Within r2SCAN+rVV10, TlRhSn$_2$S$_6$ (space group Cmcm) is found to have a theoretical band-gap energy of 1.44 eV.

MnGaAlO$_4$ (space group Imma) was studied in r2SCAN+U, where its ρ$_{calc}$ equals 5.00 g/cm³ and its E$_{hull}$ (compound itself excluded from the hull) equals 81 meV per atom.

FeCoB (space group P4/mbm) was studied in GGA-PBE, where its net spin moment equals 0.99 Bohr magnetons per atom.

Within HSE06, NaLiZnS$_2$ (space group P3m1) is found to have a theoretical smallest direct gap of 3.11 eV. When NaLiZnS2 (alloy, P-3m1) is measured, the band gap is 3.41 eV (UV-Vis transmission).

RbNbS$_2$ (space group P6$_3$/mmc) was studied in HSE06, where its theoretical band-gap energy equals 1.15 eV.

Within r²SCAN, ScThS$_3$ (space group Cmcm) (metal: Li, role: anode) is found to have a V$_{avg}$ (vs. Li, lower cutoff 0.05 V) of 0.38 V, a lithium storage capacity with a lower cutoff voltage of 0.05 V of 431 mAh/g and a volume expansion on discharge to 0.05 V vs. Li metal of 81 %.

Within r2SCAN+rVV10, sodium tetraiodoaluminate (NaAlI$_4$) (space group P2$_1$/c) is found to have a net spin moment of 0.00 Bohr magnetons per atom.

Within r2SCAN+rVV10, Cs$_3$As$_7$ (space group P2$_1$/m) is found to have a net spin moment of 0.00 Bohr magnetons per atom.

Rb2VCl6 (space group I4/mmm) was studied in r2SCAN+U, where its ρ$_{calc}$ equals 2.92 g/cm³ and its E$_{hull}$ (compound itself excluded from the hull) equals -47 meV per atom.

Within r2SCAN+rVV10, FeC$_7$Br$_2$ (space group P2/m) is found to have a theoretical band-gap energy of 0.00 eV.

ZnFeInO4 (space group R3m) was studied in r2SCAN+U+rVV10, where its ρ$_{calc}$ equals 6.05 g/cm³ and its E$_{hull}$ (compound itself excluded from the hull) equals 13 meV per atom.

Within r²SCAN, KAgPdF6 (space group I-4) is found to have a ρ$_{calc}$ of 4.59 g/cm³, an E$_{hull}$ (compound itself excluded from the hull) of 35 meV per atom and an energy of cohesion of 3.31 eV/atom.

Within GGA-PBE, MnVF$_6$ (space group R$\bar{3}$) is found to have a theoretical smallest direct gap of 0.17 eV.

Within HSE06, Ca$_2$MgP$_2$ (space group Cmc2$_1$) is found to have a net spin moment of 0.00 Bohr magnetons per atom.

Within GGA-PBE, spinel cobalt ferrite (space group Fd$\bar{3}$m) is found to have an E$_f$ of -1.11 eV/atom. When CoFe2O4 (Fd-3m) is measured, the formation enthalpy is -1089 kJ/mol, or -1.6119 eV/atom (298 K).

Within r²SCAN, ScPt$_2$Sn (space group P6$_3$/mmc) is found to have a theoretical band-gap energy of 0.00 eV.

xenotime-type lutetium orthophosphate was studied in r²SCAN, where its r2SCAN high-frequency relative permittivity equals 3.16.

Within r²SCAN, UCo$_2$BeSi (space group P4/nmm) is found to have a K$_0$ of 147 GPa.

the (001) Ruddlesden-Popper strontium orthotitanate surface was studied in r²SCAN, where its semilocal ionisation potential IP = E$_{vac}$ − E$_V$ equals 4.08 eV and its CBM depth below vacuum (semi-local functional) equals 1.65 eV.

Mg$_2$RhB$_2$ (space group Immm) was studied in r²SCAN, where its K$_0$ equals 146 GPa.

Within GGA-PBE, HoRu2Ge2 (space group No. 139) is found to have an atomic volume of 17.8 Å³ per atom.

Within PBE+U, beta-LFP is found to have a largest local moment of 3.43 μB, a magnetization of 0.00 T and a FM stabilisation energy against the most favourable competing order of -5 meV per magnetic atom. Measurements on LiFePO4 (olivine, Pnma) find an ordered moment of 3.93 μB (single crystal, for Fe, 10 K, single-crystal neutron diffraction). Measurements on LiFePO4 (orthorhombic olivine, Pnma) find a saturation moment per atom of 0.6286 μB (single crystal, in a saturating field, 5 K, pulsed-field magnetization).

Within r²SCAN, GdPt4Tl (space group F-43m) (remark: the magnetic order is undecided) is found to have a largest local moment of 7.03 μB, a magnetization of 0.00 T, a magnitude of the spin polarization at the Fermi level of 0.0 % and a FM stabilisation energy against the most favourable competing order of 0.0 meV per magnetic atom.

Within r²SCAN, LaMgAl$_2$ (space group I4$_1$/amd) is found to have a net spin moment of 0.00 Bohr magnetons per atom.

Within r2SCAN+D4, Li$_6$AcSb$_3$ (space group R$\bar{3}$m) is found to have a net spin moment of 0.00 Bohr magnetons per atom.

LiCrSi$_2$O$_6$ pyroxene (space group C2/c) was studied in r2SCAN+U (remark: the magnetic order is undecided), where its largest local moment equals 2.40 μB, its magnetization equals 0.00 T and its FM stabilisation energy against the most favourable competing order equals 0.0 meV per magnetic atom. Measurements on LiCrSi2O6 (monoclinic pyroxene, low-temperature, P21/c) find an ordered moment of 2.06 μB (powder, for Cr, neutron diffraction).

LiCuMn$_2$N$_2$ (space group Pm) was studied in r²SCAN, where its theoretical band-gap energy equals 0.00 eV.

Within HSE06, Li2CaSn (space group P63mc) is found to have a theoretical smallest direct gap of 1.41 eV, a ρ$_{calc}$ of 2.91 g/cm³ and an E$_{hull}$ (compound itself excluded from the hull) of 39 meV per atom.

Within GGA-PBE, NiMo$_2$O$_7$ (space group P2$_1$) is found to have a largest local moment of 1.53 μB, a magnetization of 0.00 T and a FM stabilisation energy against the most favourable competing order of -8 meV per magnetic atom.

LuCu$_3$ZnS$_4$ (space group Cc) was studied in r²SCAN, where its ρ$_{calc}$ equals 5.76 g/cm³ and its energy of cohesion equals 4.16 eV/atom.

Ba$_5$O$_2$S$_3$ (space group I4/mmm) was studied in r2SCAN+rVV10, where its atomic volume equals 31.2 Å³ per atom.

BaCu$_2$ThSe$_4$ (space group C2/m) (gap: HSE06, wavelength: 589, thickness: 500) was studied in an independent-particle absorption spectrum (r2SCAN+rVV10, shifted to HSE06's gap), where its theoretical energy of the absorption threshold above the fundamental gap equals 0.55 eV, its refractive index at 589 nm equals 2.98 and its optical birefringence at 589 nm equals 0.035.